DFT results

Formula; Symmetry; Method; Remark; E_f [eV per atom]; measured
Ba3Cr2O8; R-3m; r2SCAN+D3; -; -2.76; -
monoclinic Li2In2GeSe6; Cc, #9; optB86b-vdW; -; -0.68; -
covellite copper(II) sulphide; P6_3/mmc, #194; PET-OMat (a learned potential that was trained on PBE), at its own relaxed structure and not DFT's; -; -0.18; formation enthalpy = -53.1 kJ/mol (298 K)
B2 RuGa; -; r2SCAN; -; -0.33; formation enthalpy = -70.8 kJ/mol (powder, high-temperature direct synthesis calorimetry)
vacancy-ordered double perovskite cesium hexabromotellurate(IV); -; PBEsol; -; -1.11; -
R-phase bismuth iron oxide; -; revTPSS; -; -1.27; -
layered perovskite SRO214; I4/mmm, #139; SCAN; -; -2.38; -
layered caesium antimony iodide; -; revPBE+D3; -; -0.90; -
tetragonal Nb5Ga3; I4/mcm, #140; MACE-MPA-0 (a learned potential that was trained on PBE), at its own relaxed structure and not DFT's; -; -0.36; formation enthalpy = -212 kJ/mol (powder, high-temperature direct synthesis calorimetry)
Th7Rh3; P63mc; r2SCAN+rVV10, corrected for spin-orbit coupling; -; -0.60; formation enthalpy = -757.3 kJ/mol (hexagonal, 298 K)
diaspore (aluminium oxide hydroxide); -; RPBE; -; -2.09; formation enthalpy = -1000 kJ/mol (α, orthorhombic, 298.15 K)
C15 GdFe2; -; r2SCAN+D3; -; -0.01; formation enthalpy = -35 kJ/mol (at 298 K, by solution calorimetry)
titanium tin carbide MAX phase; -; LDA; -; -0.83; -
CsCl-type ScAu; -; r2SCAN0; -; -0.86; formation enthalpy = -152 kJ/mol
monoclinic AlI3 (aluminium triiodide); P2_1/c, #14; SCAN; -; -0.72; formation enthalpy = -313.8 kJ/mol (298.15 K, evaluated thermochemical table)
melonite (nickel ditelluride); -; BLYP; -; -0.14; formation enthalpy = -21 kcal/mol (298 K)
orthorhombic ErSi (erbium monosilicide); Cmcm, #63; PBEsol; -; -0.90; -
Heusler Mn2VGa; -; LAK; -; -0.29; -
monoclinic In6S7 (hexaindium heptasulfide); P2_1/m, #11; vdW-DF2; -; -0.59; -
Ag8SnSe6; Pmn21; revPBE+D3; it relaxed far from the starting structure; -0.07; formation enthalpy = -320.4 kJ/mol (298 K, EMF)
cubic EuB6 (europium hexaboride); Pm-3m, #221; r2SCAN0; -; -0.54; -
triclinic NbI5 (niobium(V) iodide); P-1, #2; optB88-vdW; -; -0.46; NbI5 (phase not stated): formation enthalpy = -270.7 kJ/mol, or -0.46761 eV/atom (298 K)
AlCl3; C2/m; revTPSS; it relaxed far from the starting structure; -1.58; formation enthalpy = -704 kJ/mol, or -1.82 eV/atom (monoclinic, 298.15 K)
NaCl-type lithium bromide; -; BLYP; -; -1.63; formation enthalpy = -83.9 kcal/mol (NaCl type, 298 K)
half-Heusler MnNiSb; -; MS2; -; -0.27; -
calciotantite (CaTa4O11); -; PBEsol; -; -3.02; -
HoRh; Pm-3m; SCAN; -; -1.01; formation enthalpy = -174 kJ/mol (298 K, high temperature calorimetry)
orthorhombic K4Nb6O17 (tetrapotassium hexaniobate); Pna2_1, #33; rev-vdW-DF2; -; -2.73; -
MnP-type palladium monogermanide; Pnma, #62; PET-OMat (a learned potential that was trained on PBE), at its own relaxed structure and not DFT's; -; -0.45; -
GaNb4S8; F-43m; HSE06; -; -1.15; -
γ'-MoC; P63/mmc; revPBE; -; 0.11; MoC (phase not stated): formation enthalpy = -0.0434 eV/atom (298 K)
L21 Cu2MnIn; -; r2SCANh; -; -0.10; -